DFT results

AgCoMnF6 (P321, trigonal) | PBE+U | net magnetic moment 0.8 μB per atom
TiCrN2 (P4/mmm, tetragonal) | DFT (LDA) | net magnetic moment 0.5 μB per atom
L12 PtNi3 | DFT (PBEsol) | net magnetic moment 0.6 μB per atom [lab value: saturation moment per atom = 0.38 μB (Cu3Au type (L1_2), ordered, annealed, ordered; extrapolated to 0 K)]
Ca2CdMn2O7 (Cmcm, orthorhombic) | PBE+U | net magnetic moment 0.5 μB per atom
Ba2RuPbO6 (P4/mmm) | hybrid DFT (HSE06) | net magnetic moment 0.3 μB per atom
FeNiB2 (Amm2, orthorhombic), (001) plane strained biaxially by +0.5% | DFT (LDA) | net magnetic moment 0.3 μB per atom
YMn3Nb3Ge6 (P6mm, hexagonal), +1.6% (0001) biaxial strain, out-of-plane dimension fixed | DFT (PBEsol) | net magnetic moment 0.5 μB per atom
AuCu2Co (F-43m) | r2SCAN+rVV10 | net magnetic moment 0.5 μB per atom
Fe3Co2Ni (Cmmm, orthorhombic), (010) plane strained biaxially by +0.75% | DFT (PBE) | net magnetic moment 2.1 μB per atom
MgNiCo4O8 (F-43m, cubic) | SCAN | net magnetic moment 0.1 μB per atom
TiVO4 (Pmn2_1, orthorhombic) | HSE06+D3(BJ)-ATM | net magnetic moment 0.2 μB per atom
SrFeCO2 (P4/mmm), -4.5% uniaxial strain along [001] | WC | net magnetic moment 0.3 μB per atom
TiZn2 (P6_3/mmc, hexagonal) | WC | net magnetic moment 0.4 μB per atom
1T-chromium ditelluride | DFT (r2SCAN) | net magnetic moment 0.9 μB per atom [lab value: saturation moment per atom = 0.7 μB (magnetisation)]
CoAu2F8 (P2_1/c, monoclinic) | DFT (r2SCAN) | net magnetic moment 0.0 μB per atom
SrFe2P4O14 (P-1), -1.5% biaxial strain in the (001) plane | rSCAN (remark: not the ground state) | net magnetic moment 0.5 μB per atom
CoRu3AgCd3 (P4mm) | WC | net magnetic moment 0.3 μB per atom
Re2S3Se (P3m1, trigonal) | DFT (LDA) | net magnetic moment 0.0 μB per atom
Mn2AlBi3 (P-6m2), at 9 GPa | DFT (LDA) | net magnetic moment 0.8 μB per atom
α-TeVO4 (P21/c), +4.5% uniaxial strain along [100] | DFT (PBE) | net magnetic moment 0.2 μB per atom
VMn2Si (Fm-3m) | DFT (r2SCAN) (remark: doubtful) | net magnetic moment 0.2 μB per atom
NiTiO2Br2, free-standing 2D crystal | WC | net magnetic moment 0.3 μB per atom
sidorenkite (Na3MnCPO7), uniaxial [010] strain of -1.6% | mBJ | net magnetic moment 0.4 μB per atom
CrGaS2Br2, free-standing 2D crystal | PBEsol+U | net magnetic moment 0.5 μB per atom